cubic Laves phase ZrMn$_2$; DFT (PBEsol); minimum optical phonon frequency ω$_{min}$ at the Γ point (imaginary modes negative): 140.1 cm^-1
trigonal ordered Ga$_{0.5}$Al$_{0.5}$P in P3m1, #156; PET-OMat-S (machine-learned potential); E$_{form}$: -0.52 eV per atom
tetragonal CdP$_2$ in I4$_1$22, #98; DFT (PBE); CBM effective mass: 0.30 m₀
trigonal ordered Cd$_{0.5}$Hg$_{0.5}$Te in P3m1, #156; Stillinger-Weber (force field); cell volume per atom: 33.8 Å³/atom
tetragonal MnFeGe$_4$ in I422, #97, +2% biaxial (100) strain at constant perpendicular cell length; SevenNet-l3i5 (machine-learned potential); strain energy per atom: 9.292 meV/atom; mean in-plane stress σ$_∥$ (positive = tensile): 4.780 GPa
orthorhombic AgV$_6$O$_{15}$F in Amm2, #38; PBE+U; E$_{form}$: -2.08 eV per atom
C16 Zr$_2$Ni, +1.6% biaxial strain parallel to (001); DFT (PBE); cell volume per atom: 18.7 Å³/atom [experimental value: unstrained Zr2Ni (I4/mcm): volume = 18.47 Å³/atom (diffraction)]
orthorhombic V$_3$RhB$_3$ in Cmcm, #63; DFT (PBE); E$_{form}$: -0.63 eV per atom
monoclinic Si$_5$C$_7$ in Cm, #8, -0.5% biaxial strain parallel to (010); GFN1-xTB (tight binding); density of states within about 0.4 eV of the Fermi energy: 0.117 states/eV per atom
ordered W$_{0.5}$Mo$_{0.5}$Se$_2$, atomically thin sheet; DFT (PBE); ionization potential: 5.21 eV
orthorhombic Pb$_3$ZrTi$_2$O$_9$ in Cmmm, #65; LAK (remark: doubtful); harmonic average of the effective mass of holes over crystal directions: 0.540 m₀
trigonal WMoSeTe$_3$ in P3m1, #156; GW (G0W0@PBE) (remark: doubtful); computed E$_g$ (direct): 1.359 eV
hexagonal Zr$_3$Al$_3$C$_5$ in P6$_3$/mmc, #194, at 1.5 GPa; r2SCAN meta-GGA; density of states within about 0.4 eV of the Fermi energy: 0.085 states/eV per atom
monoclinic Pt$_3$Ni$_5$Si$_8$ in Cm, #8; DFT (PBE); cell volume per atom: 13.5 Å³/atom
Cu$_2$WS$_4$, atomically thin sheet, +4% equibiaxial in-plane strain; PET-OMat-S (machine-learned potential); minimum optical phonon frequency ω$_{min}$ at the Γ point (imaginary modes negative): 91.67 cm^-1
TaNbP2 in Imm2, +4.5% uniaxial strain along [010]; WC; strain energy per atom: 23.31 meV/atom; uniaxial normal stress (compression negative): 10.67 GPa
theta-Al2O3 in C2/m, +1.6% biaxial strain in the (001) plane; DFT-LDA; harmonic average of the effective mass of holes over crystal directions: 4.059 m₀
tetragonal NiCu$_2$Zn in P4/mmm, #123; r2SCAN meta-GGA; density of states within about 0.2 eV of the Fermi energy: 0.269 states/eV per atom; average band velocity magnitude at E$_F$: 6.575 10⁵ m/s
monoclinic Ti$_3$NbB$_4$ in Pm, #6; MACE-MPA-0 (machine-learned potential); cell volume per atom: 10.8 Å³/atom
tetragonal Ti$_2$CN in P4/mmm, #123; DFT (PBEsol); DOS at the Fermi level: 0.307 states/eV per atom; average band velocity magnitude at E$_F$: 6.104 10⁵ m/s
Cs$_2$AgSbBr$_6$ double perovskite; vdW-DF; cell volume per atom: 37.7 Å³/atom
wurtzite MgTe; GW (G0W0@LDA); computed band gap: 3.41 eV [experimental value: band gap = 3.49 eV (β, wurtzite, direct)]
orthorhombic ZnSO$_4$ in Pnma, #62, [010] axis strained uniaxially by +0.8%; DFT (PBEsol); computed band gap: 4.03 eV
trigonal SnPb$_2$CGe$_2$ in P3m1, #156; PW91; density of states within about 0.2 eV of the Fermi energy: 0.232 states/eV per atom
orthorhombic Sc$_2$AlN$_3$ in Immm, #71; PET-OMAD-S (machine-learned potential) (remark: without LO-TO splitting); highest optical phonon frequency at Γ: 630 cm^-1
tetragonal HfMoN$_2$F$_2$ in P-4m2, #115; SevenNet-l3i5 (machine-learned potential); minimum optical phonon frequency ω$_{min}$ at the Γ point (imaginary modes negative): -148.6 cm^-1
trigonal Cs$_2$PtF$_6$ in P-3m1, #164; DFT (PBE); density ρ: 5.198 g/cm^3; mean NN distance: 2.247 Å; cell length a: 6.350 Å; c: 5.260 Å; average of the 12 shortest interatomic distances from the Cs site: 3.263 Å [experimental value: a = 6.22, c = 5.01 Å (trigonal)]
GaI3O9 in P63; DFT (PBEsol); density ρ: 5.334 g/cm^3; mean NN distance: 1.847 Å; cell length a: 9.056 Å; c: 5.211 Å; average of the 6 shortest interatomic distances from the Ga site: 1.978 Å [experimental value: a = 9.092, c = 5.286 Å (290 K, diffraction)]
tetragonal PbAl$_2$SnO$_6$ in P4/mmm, #123, at 1.5 GPa; DFT (PBEsol); cell length a: 3.740 Å; c: 7.366 Å; density ρ: 7.669 g/cm^3; mean NN distance: 1.994 Å; average of the 6 shortest interatomic distances from the Al site: 1.865 Å
tetragonal La$_3$Ti$_2$AlO$_9$ in P4/mmm, #123, -1% biaxial strain parallel to (100); r2SCAN meta-GGA; cell volume per atom: 11.6 Å³/atom
orthorhombic AuCu$_3$O$_8$ in Amm2, #38; PBE+D3(BJ); cell volume per atom: 11.0 Å³/atom
LiAsF6 in R-3, +0.8% biaxial strain in the (0001) plane; PBE0@PBE; computed E$_g$ (direct): 9.034 eV